Calculations on trigonal Mo4Cr4CN7 in P3m1 (biaxially strained by +2.4% in the (0001) plane) with DFT (PBEsol) (remark: doubtful) yield an electronic DOS in a window of about ±0.4 eV centered on the Fermi energy of 0.614 states/eV per atom. With DFT (PBE), we obtain for Cu2PbO2 in C2/c (-0.75% biaxial strain in the (001) plane) an atomic volume of 15.6 Å³/atom. When unstrained Cu2PbO2 (C2/c) is measured, the volume is 15.08 Å³/atom (diffraction). Calculations on WC-type NbN (biaxially strained by -1.6% in the (10-10) plane) with PET-OMat-S (machine-learned potential) yield a strain energy Es of 12.90 meV atom⁻¹ and an average in-plane stress (tensile positive) of -12.05 GPa. Calculations on Li3Ca3CdPb in R-3m with MACE-MPA-0 (machine-learned potential) yield a K0 of 22 GPa. With DFT-LDA, we obtain for trigonal Sc2Ge2Te5 in P-3m1 a K0 of 41 GPa. Calculations on orthorhombic Fe6Co5Ni in Cmmm (biaxially strained by -1% in the (100) plane) with EAM (force field) yield a strain energy Es of 0.806 meV atom⁻¹ and an average in-plane stress (tensile positive) of -1.125 GPa. With DFT (PBE), we obtain for tetragonal Ti2CO2 in I-4m2 (external pressure of 2 GPa) a lattice parameter a of 3.276 Å, a c-axis lattice parameter of 12.08 Å, a D_calc of 3.579 g cm⁻³, a mean distance to the closest neighbouring atom of 1.882 Å, a minimum distance from O to its nearest neighbors of 1.842 Å and a longest O–X distance (X = first-shell neighbor) of 1.842 Å. With revTPSS, we obtain for TaNbAsP in Pmm2 (-1.5% biaxial strain in the (001) plane) (remark: doubtful) an electronic DOS in a window of about ±0.2 eV centered on the Fermi energy of 0.127 states/eV per atom.